Computed values

[HSE06+D3(BJ)] trigonal Sn3PtS6Se2 (P3m1), -2.4% uniaxial strain along [11-20]: calculated smallest direct gap = 2.169 eV
[GGA-PBEsol] monoclinic ordered In0.25Al0.75P0.5Sb0.5 (Cm): formation energy = -0.22 eV/atom
[r²SCAN] tetragonal Hf2CrRh (P4/mmm): calculated band gap = 0.00 eV
[r²SCAN] orthorhombic ordered La2Se1.5S1.5 (Pmc2_1): volume = 26.9 Å³/atom
[SOGGA11] orthorhombic Fe6Co2NiSi3 (Imm2): density of states within about 0.4 eV of the Fermi level = 0.762 states/eV per atom, spin polarisation near the Fermi level = -19.49 %, largest spin moment on one atom = 2.626 μB
[PET-OMat-S+D3(BJ) (machine-learned potential)] 2H β-GaSe: lowest optical phonon at the zone centre (negative if imaginary) = 21.47 cm⁻¹, mean lattice thermal conductivity at 300 K = 11.73 W/(m K), lattice thermal conductivity across the c axis at 300 K = 16.91 W/(m K), lattice thermal conductivity along the c axis at 300 K = 1.379 W/(m K), mean lattice thermal conductivity at 300 K with a single isotope of each element = 12.22 W/(m K) [experiment: GaSe (P-6m2): thermal conductivity = 16.2 W/(m K) (single crystal, in the basal plane, 300 K, read from curves of Guseinov & Rasulov 1966), thermal conductivity = 2 W/(m K) (single crystal, along c, 300 K, read from curves of Guseinov & Rasulov 1966); GaSe (phase not stated): thermal conductivity = 9 W/(m K) (in the basal plane)]
[r²SCAN] orthorhombic Sc2InYN4 (Cmmm): shear modulus (Hill average) = 122.1 GPa, Young's modulus (Hill average) = 302.1 GPa, Poisson's ratio (Hill average) = 0.238, longitudinal speed of sound in a polycrystal = 7.851 km/s, transverse speed of sound in a polycrystal = 4.606 km/s
[SevenNet-l3i5 (machine-learned potential)] monoclinic ordered SnS0.2Te0.8 (C2/m): bulk modulus = 41 GPa
[r²SCAN] tetragonal Ru2Ni3Ag (P4/mmm): lowest optical phonon at the zone centre (negative if imaginary) = 86.74 cm⁻¹
[MACE-MPA-0 (machine-learned potential)] tetragonal VMnAl (I4mm) (remark: without LO-TO splitting): highest zone-center phonon = 343 cm-1
[r²SCAN] orthorhombic Sc2Ni4BCSi2 (Amm2): volume = 11.6 Å³/atom
[DFT-LDA] cubic InB3N4 (P-43m): Poisson's ratio (Hill average) = 0.270, Vickers hardness (empirical estimate) = 24.24 GPa, longitudinal speed of sound in a polycrystal = 9.681 km/s, transverse speed of sound in a polycrystal = 5.438 km/s, elastic Debye temperature = 909.5 K